Computed values

Crystal, Space group, Case, Method, Remark, Result, experiment
tetragonal Ba₃AlO₅, I4/mcm, -, MACE-MPA-0 (machine-learned potential), -, shear modulus (Hill average) 16.82 GPa; Young's modulus (Hill average) 46.58 GPa; elastic constant C11 98.47 GPa; elastic constant C12 54.70 GPa; elastic constant C13 49.72 GPa; elastic constant C33 102.1 GPa, -
Rb2NaKH4, Cmmm, -, r2SCAN+D3(BJ)-ATM+SOC, -, electron effective mass 0.51 electron masses, -
orthorhombic La₂Ir, Pnnm, -, DFT-r2SCAN, -, lattice constant a 6.815 Å; lattice constant b 6.867 Å; lattice constant c 4.319 Å; density 7.724 g/cm³; mean distance to the nearest neighbour 2.857 Å, -
tetragonal PdNiGe, P4/nmm, -0.75% biaxial strain in the (110) plane, DFT-r2SCAN, without LO-TO splitting, highest zone-center phonon 301 cm⁻¹, -
tetragonal Mn₂P, P4/nmm, -, DFT-PBEsol, not the ground state, volume 11.4 Å³ per atom, Mn2P (P-62m): volume = 12.26 Å³/atom (diffraction)
tetragonal SrCdBiF, P4/nmm, -1% uniaxial strain along [110], DFT-HSE06, -, mean transverse strain 0.383 %, -
cubic WCo₂, Fd3̄m, -, r2SCAN+rVV10, -, density of states within about 0.2 eV of the Fermi level 1.020 states/eV per atom; spin polarisation near the Fermi level -17.01 %; largest spin moment on one atom 1.849 μB, -
orthorhombic Cu₃SeF₂, Immm, -, DFT-PBEsol, -, lowest optical phonon at the zone centre (negative if imaginary) -76.55 cm⁻¹, -
trigonal Ti₂Si₃C₅, P3m1, -, DFT-r2SCAN, -, hole mass (harmonic mean over directions) 0.537 m_e, -
RaNiBr6, R-3m, -, DFT-HSE06, doubtful, calculated band gap 0.70 eV, -
monoclinic SrTa₂SO₅, Cm, -, DFT-PBEsol, doubtful, hole mass (harmonic mean over directions) 4.035 m_e, -
orthorhombic HgInNO, Pmc2₁, -, MACE-MPA-0 (machine-learned potential), without LO-TO splitting, highest zone-center phonon 510 cm⁻¹, -
AlAsO4, P2/c, -, DD-RSH-CAM+SOC, -, calculated smallest direct gap 6.528 eV, -
cubic ordered Mg₀.₅Zn₀.₅KH₃, Fm3̄m, -, DFT-HSE06, -, formation energy -0.17 eV per atom, -
tetragonal Nb₄CuIn, I422, -, DFT-HSE06, -, bulk modulus 170 GPa, -
tetragonal Ni₅Au, P4/mmm, -, optB88-vdW, -, density of states within about 0.2 eV of the Fermi level 1.602 states/eV per atom; spin polarisation near the Fermi level -74.49 %; largest spin moment on one atom 0.606 μB, -